Computed values

* triclinic In2Ni2Ca [P-1, no. 2]: PET-OMat-S (machine-learned potential) average volume per atom 21 Å3/atom
* ZnO [I4/m]: r²SCAN average volume per atom 14 Å3/atom; vs lab value: ZnO (P63mc): volume 11.90 Å³/atom (293 K, diffraction)
* orthorhombic HgCd4S4Te [Imm2, no. 44]: PET-OMat-S+D3(BJ) (machine-learned potential) average volume per atom 27 Å3/atom
* monoclinic Al2Ga2PSbAs2 [Pm, no. 6]: HSEsol average volume per atom 23 Å3/atom